DFT results

Bi3GaMn2 (P-4m2); r2SCAN+rVV10; mean density of states in a window of roughly ±0.2 eV centred on E_F 0.522 states/eV per atom; electron spin polarization in an energy window around E_F -33.95 %; largest local spin magnetic moment μ_spin 4.120 μB
CuAl2-type iron digermanide; DFT (LDA); mean density of states in a window of roughly ±0.2 eV centred on E_F 0.547 states/eV per atom; electron spin polarization in an energy window around E_F -24.52 %; largest local spin magnetic moment μ_spin 1.179 μB; vs measured: ordered moment 1.2 μB (tetragonal Al2Cu type, for Fe)